Simulation summary

## monoclinic LuNbS4 (lutetium niobium sulfide) [No. 15]
GGA-PBEsol results
remark: without LO-TO splitting
highest Γ-point phonon frequency: 430 cm⁻¹

## tetragonal Cu3SbTe4 [No. 121]
GGA-PBEsol results
B0: 58 GPa

## LiScSSe [Cc]
GGA-PBEsol results
Debye characteristic temperature from elastic data: 206.0 K

## Pt2Mo-type VNi2 [Immm]
DFT-LDA results
near-Fermi-level density of states (DOS, window half-width ≈ 0.2 eV): 0.859 states/eV per atom
average vF: 3.508 10⁵ m/s

## tetragonal Al2Y intermetallic [No. 139]
r²SCAN results
near-Fermi-level density of states (DOS, window half-width ≈ 0.2 eV): 0.695 states/eV per atom

## trigonal Nb2Os intermetallic [No. 164]
DFT-LDA results
near-Fermi-level density of states (DOS, window half-width ≈ 0.2 eV): 0.454 states/eV per atom

## tetragonal Al4Mn4SiGe3 [No. 107]
SevenNet-l3i5 (machine-learned potential) results
vt (polycrystal): 2.887 km/s
Debye characteristic temperature from elastic data: 395.0 K

## CdP2 [P63/mmc]
HSE results
near-Fermi-level density of states (DOS, window half-width ≈ 0.2 eV): 0.118 states/eV per atom

## cubic CrCo2Al intermetallic [No. 225], biaxial ε∥ = +2%, (001) plane
rSCAN results
near-Fermi-level density of states (DOS, window half-width ≈ 0.2 eV): 0.687 states/eV per atom
average vF: 1.889 10⁵ m/s
spin polarization near the Fermi level: 86.64 %
maximum spin magnetic moment on a single atom: 1.722 Bohr magnetons

## ScKF4 [P4/mmm]
GGA-PBEsol results
B0: 80 GPa

## tetragonal BaCaZn intermetallic [No. 129]
r²SCAN results
300 K lattice-scattering resistivity in the basal plane: 48.26 μΩ·cm
ρc (phonon-limited, 300 K): 64.74 μΩ·cm
electron-phonon coupling constant λ: 0.476
mean free path of electrons at room temperature: 4.252 nm

## c-BAs, at a pressure of 6 GPa
GFN1-xTB (tight binding) results
atomic volume: 12.6 Å³ per atom
experiment: BAs (F-43m) at ambient pressure: volume 13.63 Å³/atom (diffraction)